Calculated properties

SrP2O6 in Cc by r2SCAN -> crystallographic density D_x 3.22 g/cm3, energy relative to the most stable decomposition products 72 meV per atom, energy of cohesion 5.51 eV per atom [lab value: SrP2O6 (amorphous): density = 3.2 g/cm³ (metaphosphate glass)]
Sr2Mn2O5 in Pbam, #55 by r2SCAN+U+rVV10 -> maximum atomic magnetic moment μ_max 3.17 Bohr magnetons, volume magnetization μ_0M 0.00 T, magnetic energy difference ΔE = E_other − E_FM (lowest-energy other order) -52 meV per magnetic atom [lab value: ordered moment = 3.44 μB (for Mn, at 20 K, by neutron diffraction, on a powder)]